Calculated properties

With rev-vdW-DF2, we obtain for PdSeS (P2$_{1}$/c, No. 14) an a of 5.740 Å, a lattice parameter b of 7.561 Å, a c lattice constant of 5.652 Å, a density ρ of 5.888 g/cm3, a mean nearest-neighbour distance of 2.301 Å and a β angle of the conventional unit cell of 90.53 °. Calculations on high-temperature hexagonal CsCuCl$_{3}$ (P6$_{3}$/mmc, No. 194) (at 1 GPa) with PBE yield an a of 7.176 Å, a c lattice constant of 5.958 Å, a density ρ of 3.785 g/cm3, a mean nearest-neighbour distance of 2.675 Å, a shortest Cl–neighbor distance in the first coordination shell of 2.446 Å and a longest Cl–X distance (X = first-shell neighbor) of 2.446 Å. In the lab, CsCuCl3 (α, hexagonal perovskite, P63/mmc) at ambient pressure shows a = 7.245, c = 6.15 Å (466 K). With PBE, we obtain for Cr$_{2}$Rh$_{3}$Sb (P$\bar{3}$m1, No. 164) an a of 4.404 Å and a c lattice constant of 10.84 Å. Calculations on Na14Mn2O9 (P-3) with PBE+U yield an a of 6.736 Å and a c lattice constant of 9.437 Å. In the lab, it shows a = 6.669, c = 9.353 Å (diffraction).